Calculated properties

When MnHg2Ga2 (No. 69) ((001) plane strained biaxially by -3.6%) is calculated with PBEsol (remark: not the ground state), the atomic volume is 18.8 Å3/atom. We ran EAM (force field) on TaW2 (No. 69) (+0.75% uniaxial deformation along [010]) and found that its atomic volume is 16.5 Å3/atom. When unstrained ZnAl2O4 (Fd-3m) is measured, the static permittivity is 8.5 (microwave dielectric measurement). When gahnite (ZnAl2O4) ((001) plane strained biaxially by +1.5%) is calculated with PBE, the static k value is 9.7. When LiAlSe2 (No. 166) is calculated with PET-OMat-S (machine-learned potential), the atomic volume is 19.1 Å3/atom. We ran PBE on In (Im-3m) and found that its average DOS within approximately ±0.2 eV of the Fermi level is 0.502 states/eV per atom and its mean Fermi speed is 13.86 10⁵ m/s. When W2Mo2S3Se5 (No. 156) is calculated with optB88-vdW, the formation energy from the elements is -0.78 eV/atom. We ran PBEsol on Hg3PO4Br (No. 198) and found that its atomic volume is 16.5 Å3/atom. Experimentally, Au (Fm-3m) has a volume of 16.96 Å³/atom (diffraction). We ran PBE on bcc Au and found that its atomic volume is 18.0 Å3/atom.